Calculated properties

HSE06 gives Mn3WO6 in R-3 a computed min. direct gap of 2.75 eV.

HSE06 predicts that the strontium zinc phosphide Sr$_2$ZnP$_2$ in Ibam has a computed min. direct gap of 1.72 eV and a computed E$_g$^SOC of 1.40 eV.

HSE06 gives the lead zirconium oxide PbZrO$_4$ in P2/c a computed min. direct gap of 3.43 eV and a computed E$_g$^SOC of 3.29 eV.

HSEsol gives the magnesium zinc tin arsenide MgZnSn$_2$As$_4$ in I$\bar{4}$ a computed min. direct gap of 0.95 eV, a volumetric mass density of 5.03 g cm⁻³ and an energy relative to competing phases of 7 meV atom⁻¹.

HSE06 gives LuVO4 in Cmcm a computed min. direct gap of 4.99 eV, a volumetric mass density of 5.54 g cm⁻³ and an energy relative to competing phases of 59 meV atom⁻¹. As measured, LuVO4 (I41/amd) has a band gap of 3.79 eV (normal-incidence reflectance maximum). As measured, LuVO4 (zircon-type, I41/amd) has a density of 6.266 g/cm³ (single crystal, 296 K, X-ray density, single-crystal X-ray diffraction).

HSE06 predicts that wurtzite MgSe has a computed min. direct gap of 3.68 eV. Measurements on MgSe (zinc blende, F-43m) find a band gap of 4.05 eV (300 K).

HSE06 predicts that the tin telluride Sn$_2$Te$_5$ in C2/m has a computed min. direct gap of 0.81 eV.

HSE06 gives the barium zinc nitride Ba$_2$ZnN$_2$ in I4/mmm a computed min. direct gap of 1.39 eV, a computed E$_g$^SOC of 1.27 eV, a volumetric mass density of 5.43 g cm⁻³ and an energy relative to competing phases of -14 meV atom⁻¹.